DFT results

[HSE] KZn2BO3Cl2 (#155): atomic volume = 21 A^3/atom
[r2SCAN+SOC] Pd4S (tetrapalladium sulfide) (#114): ΔH_f = -0.2 eV/atom [expt.: formation enthalpy -69.036 kJ/mol (298 K)]
[LDA] CaZnO2 (#166): hole effective mass (harmonic mean over directions) = 1.198 m_0, elastic stiffness c11 = 112.1 GPa, elastic stiffness c12 = 47.38 GPa, elastic stiffness c13 = 67.42 GPa, elastic stiffness c33 = 282.6 GPa
[PET-MAD-S 1.6 (machine-learned potential)] LiAlF4 (Cmmm): ΔH_f = -3.6 eV/atom
[r²SCAN] CdSe (cadmium selenide) (#160), -3% strain applied along the [1-100] axis: atomic volume = 29 A^3/atom [expt.: unstrained CdSe (P63mc): volume 28.05 Å³/atom (diffraction)]
[WC] ordered YTe0.5S0.5 (#194): average DOS within approximately ±0.2 eV of the Fermi level = 0.266 states/eV per atom
[MS-PBEl] NbMo5 (#123): average DOS within approximately ±0.2 eV of the Fermi level = 0.554 states/eV per atom
[r²SCAN] ZnBAlS4 (I-4): theoretical lowest direct bandgap = 3.525 eV
[MACE-MPA-0 (machine-learned potential)] MoCo2 (#63) (remark: without LO-TO splitting): highest-frequency Γ mode without LO–TO splitting = 207 1/cm
[BEEF-vdW] cubic BaOsO3, under 12 GPa pressure: atomic volume = 13 A^3/atom
[r²SCAN] CdHfN2 (#122): ε(0) = 11
[HISS] YMnPb (P63/mmc) (remark: without LO-TO splitting): highest-frequency Γ mode without LO–TO splitting = 185 1/cm
[MACE-MPA-0 (machine-learned potential)] AuBiOTe (#129) (remark: without LO-TO splitting): highest-frequency Γ mode without LO–TO splitting = 370 1/cm
[HSE] SrCdOSe (#186), fixed BaCdOSe cell: theoretical lowest direct bandgap = 2.269 eV
[r²SCAN] K6Au4BrCl (I4/mmm) (remark: doubtful): ε(0) = 9
[MACE-MPA-0 (machine-learned potential)] YScAu2Ge2 (P3m1): arithmetic mean of the Voigt and Reuss shear moduli = 39.31 GPa, Hill Young's modulus E_H = 102.1 GPa, elastic stiffness c11 = 148.8 GPa, elastic stiffness c12 = 85.67 GPa, elastic stiffness c13 = 51.12 GPa, elastic stiffness c33 = 110.0 GPa